MS2 predicts that CuTiP2 in P4/nmm has a cell volume per atom of 13.5 A^3/atom. PET-MAD-S 1.6 (machine-learned potential) gives trigonal Al₃PAsSb in P3m1 a Voigt–Reuss–Hill shear modulus of 36.96 GPa, an isotropic Young's modulus in the Voigt–Reuss–Hill (VRH) scheme of 93.17 GPa, an elastic modulus C11 of 117.3 GPa, an elastic modulus C12 of 40.20 GPa, an elastic modulus C13 of 33.11 GPa and an elastic modulus C33 of 135.8 GPa. Hartree-Fock gives tetragonal La₂Mn₂O₃Te₂ in I4/mmm a lowest Γ-point phonon frequency excluding acoustic modes (imaginary reported as negative) of 19.75 cm⁻¹. r²SCAN+SOC gives Ag5In in P-6m2 a DOS within ~0.2 eV of EF of 0.267 states/eV per atom. PET-OMat-S (machine-learned potential) gives orthorhombic intermetallic Ta₄CuNiAl₄ in Amm2 a cell volume per atom of 15.5 A^3/atom. DFT-r2SCAN gives rhombohedral gallium aluminum selenide (GaAlSe₃) in R3c a bulk modulus B of 80 GPa. SevenNet-0 (machine-learned potential) predicts that orthorhombic calcium lead hafnium oxide (CaPbHf₂O₆) in Imm2 (+1% (100) biaxial strain) has a cell volume per atom of 13.8 A^3/atom. r²SCAN+D3(BJ) gives quicklime (CaO) (uniaxially strained by +1.6% along [110]) a cell volume per atom of 13.7 A^3/atom. Experimentally, unstrained CaO (Fm-3m) has a volume of 13.97 Å³/atom (293 K, diffraction). HSEsol predicts that orthorhombic intermetallic TiNbRu₃Ga in Amm2 (uniaxially strained by -3% along [001]) has a DOS within ~0.2 eV of EF of 0.112 states/eV per atom, an energy difference ΔE with respect to the unstrained lattice of 13.99 meV atom⁻¹ and a tension-positive uniaxial stress of -10.57 GPa. rVV10 gives monoclinic zirconium vanadium sulfide (ZrVS₄) in P2/m a cell volume per atom of 20.4 A^3/atom. DFT-PBEsol gives monoclinic ZnIn₂Te₂Se₂ in C2 a cell volume per atom of 29.8 A^3/atom. DFT-HSE06 gives tetragonal Ga₂AlBP₄ in P-42m (lattice parameters set to Ga₂AlBAs₄ values) a mean nearest-neighbor separation of 2.259 Å and an average distance from the P site to its first coordination shell of 2.147 Å. DFT-r2SCAN gives BaPtAl3 in I4mm a ρ of 6.186 g cm⁻³, a mean nearest-neighbor separation of 2.731 Å, a lattice parameter a of 4.485 Å, a lattice constant c of 11.03 Å and an average distance from the Al site to its first coordination shell of 2.710 Å. DFT-r2SCAN predicts that AgBiF4 in I41/amd (+2.4% biaxial strain in the (001) plane) has a calculated minimum direct band gap of 3.597 eV. DFT-HSE06 predicts that cubic niobium rhodium silicide (NbRhSi) in F-43m has a CBM effective mass of 0.22 m_e. DFT-PBEsol gives hexagonal Ti₆SeO₅ in P-62m (-2% (10-10) biaxial strain) a lowest Γ-point phonon frequency excluding acoustic modes (imaginary reported as negative) of 178.6 cm⁻¹. BEEF-vdW gives tetragonal intermetallic Ta₂Pd in I4/mmm (remark: without LO-TO splitting) a highest phonon wavenumber at q = 0 (without LO–TO splitting) of 167 cm⁻¹. DFT-HSE06 gives tetragonal ordered Ba₀.₂₅Ca₀.₇₅Te in P4/mmm a calculated minimum direct band gap of 2.214 eV. DFT-r2SCAN predicts that hexagonal silver platinum gallium silicide (Ag₄Pt₂GaSi) in P-6m2 has a heat of formation of -0.17 eV atom⁻¹. DFT-r2SCAN predicts that trigonal Ga₂NAs in P3m1 (-1% (0001) biaxial strain) has a ρ0λ along c of 91.62 10⁻¹⁶ Ω m², an energy difference ΔE with respect to the unstrained lattice of 2.170 meV atom⁻¹ and a mean in-plane stress (negative in compression) of -2.163 GPa. optPBE-vdW predicts that monoclinic YInGaAlAs₄ in Pm has a CBM effective mass of 0.08 m_e. MACE-MPA-0 (machine-learned potential) predicts that tetragonal ordered Mg₀.₅Zn₀.₅O in I4₁/amd (lattice parameters set to MgNiO₂ values) has a lowest Γ-point phonon frequency excluding acoustic modes (imaginary reported as negative) of 152.6 cm⁻¹. DFT-r2SCAN gives Au3VS2Te2 in Cmm2 (remark: doubtful) a CBM effective mass of 1.59 m_e. r²SCAN+D4 predicts that trigonal In₂NP in P3m1 (pressurized to 1 GPa) has a cell volume per atom of 19.9 A^3/atom. DSH predicts that CaAl2O4 in Cmcm has a calculated minimum direct band gap of 7.922 eV. DFT-PBEsol predicts that orthorhombic ordered Ba₀.₇₅Ca₀.₂₅S in Cmmm has a lowest Γ-point phonon frequency excluding acoustic modes (imaginary reported as negative) of 63.18 cm⁻¹, a lattice thermal conductivity (κxx + κyy + κzz)/3 at room temperature of 3.310 W/m·K, a directionally averaged lattice thermal conductivity at room temperature without isotope scattering of 3.322 W/m·K, an ε∞ (isotropic average) of 5.105 and a long-wavelength refractive index n∞ averaged over polarisation directions of 2.260. DFT-r2SCAN gives Ga4SiO8 in C2/m (+1.5% biaxial strain in the (001) plane) a maximum distance from Si to its first-shell neighbors of 1.896 Å and a lattice strain perpendicular to the (001) planes of -1.002 %. DFT (LDA) gives ZrWSe2Te2 in P-6m2 a cell volume per atom of 22.7 A^3/atom. DFT-r2SCAN predicts that Mg2NiAl3 in P63/mmc has a lattice parameter a of 5.242 Å, a lattice constant c of 8.138 Å, a ρ of 3.228 g cm⁻³ and a mean nearest-neighbor separation of 2.666 Å. DFT-r2SCAN gives SnGe2O6 in Ima2 a heat of formation of -1.63 eV atom⁻¹. DFT-PBEsol predicts that rhombohedral barium hafnium arsenide (BaHfAs₂) in R-3m has a calculated band gap Eg of 0.00 eV. PET-MAD-S 1.6 (machine-learned potential) gives tetragonal yttrium platinum phosphide (YPt₃P) in P4mm (-2% (001) biaxial strain) (remark: without LO-TO splitting) a highest phonon wavenumber at q = 0 (without LO–TO splitting) of 433 cm⁻¹.